α-CF4 in C2/c, at 4 GPa by CAM-B3LYP -> theoretical bandgap energy 15.80 eV
Bi2LaGaO6 in R3, on the lattice of Bi2LaAlO6 by r2SCAN -> theoretical smallest direct gap 3.346 eV
CTi2 in P-3m1, in the CV2 lattice by PBEsol -> elastic-constant Debye temperature TD 654.5 K
Al2In2SbTe3 in Imm2 by LDA -> DOS within ~0.2 eV of EF 0.337 states/eV per atom
MnCo2Ge in Fm-3m, +0.8% (001) biaxial strain by TASK -> DOS within ~0.2 eV of EF 0.447 states/eV per atom, average electron speed at the Fermi level 4.552 10⁵ m/s, spin polarization ratio near the Fermi energy 6.59 %, highest spin moment of any atom 3.552 Bohr magnetons [measured: unstrained MnCo2Ge (Fm-3m): ordered moment 3.61 μB (for Mn, spin moment, neutron scattering)]
Cs2InH5 in P4/mmm by SevenNet-l3i5 (machine-learned potential) -> c44 12.35 GPa, Hill-averaged Poisson ratio 0.236, longitudinal sound velocity vl (polycrystalline) 2.841 km/s, vt (polycrystal) 1.669 km/s, elastic-constant Debye temperature TD 194.3 K
TaNbRu3Co3 in P-4m2 by r2SCAN -> a-axis lattice constant 3.768 Å, cell length c 7.440 Å, density ρ 11.85 g/cm^3, average nearest-neighbor distance 2.625 Å
YGaN2 in P3m1 by r2SCAN -> conduction-band effective mass 0.22 m₀
HgCd5Se3Te3 in Pm by r2SCAN -> theoretical smallest direct gap 0.344 eV
Ca3ZnO in Pm-3m by BEEF-vdW (remark: without LO-TO splitting) -> highest-frequency Γ mode without LO–TO splitting 260 cm-1
CaSnCl4 in C2/m, +3.6% biaxial strain in the (100) plane by LDA -> theoretical bandgap energy 2.70 eV
UAu2Si2 in I4/mmm by r2SCAN -> DOS within ~0.4 eV of EF 0.542 states/eV per atom, highest spin moment of any atom 2.603 Bohr magnetons [measured: ordered moment 0.9 μB (tetragonal ThCr2Si2 type, single crystal, for U, 2 K, single-crystal neutron diffraction with bulk magnetization)]
Co6CdHg2Si3 in Cmmm by HSE06 (remark: doubtful: a missing or small moment may come from starting with too little spin, or none) -> DOS within ~0.4 eV of EF 0.342 states/eV per atom
Y3MnAl3SiGe in P-6, spins alternating (10-11) planes by PBEsol -> average volume per atom 19.0 Å3/atom
CO2 in Fm-3m, pressurized to 4 GPa by r2SCAN -> DOS within ~0.2 eV of EF 0.597 states/eV per atom, average electron speed at the Fermi level 4.178 10⁵ m/s
Lu5Se4S in I4/mmm by PET-OMAD-S (machine-learned potential) -> isotropic shear modulus μ (Hill approximation) 25.31 GPa, modulus of elasticity (Hill average) 67.85 GPa, c11 106.7 GPa, c12 82.21 GPa, c13 38.74 GPa, c33 110.5 GPa
NbWAl6 in Cmmm by LDA (remark: doubtful: it includes the strain energy of another functional's geometry) -> formation enthalpy -0.29 eV per atom
Bi4P3Se in Pm by r2SCAN (remark: without LO-TO splitting) -> highest-frequency Γ mode without LO–TO splitting 265 cm-1
MgMnO2 in P2_1/m, [100]–[010] shear strain: +2.25% by r2SCAN -> conduction-band effective mass 0.36 m₀
Nb2CrB6 in P6/mmm by MACE-MPA-0 (machine-learned potential) -> average volume per atom 8.9 Å3/atom
C16H11IO in P1 by r2SCAN+D4 -> average volume per atom 11.0 Å3/atom
AsSeF in P2_1 by HSE06+D3(BJ) (remark: without LO-TO splitting) -> highest-frequency Γ mode without LO–TO splitting 583 cm-1
PbMgSe2 in Pmmn by HSE06 -> R(589 nm) 35.94 %, index of refraction at 589 nm 3.973, index of refraction at 193 nm 1.682, optical constant k at λ = 193 nm 1.659
Ga5Al3N5As3 in Pm by r2SCAN -> DOS within ~0.4 eV of EF 0.114 states/eV per atom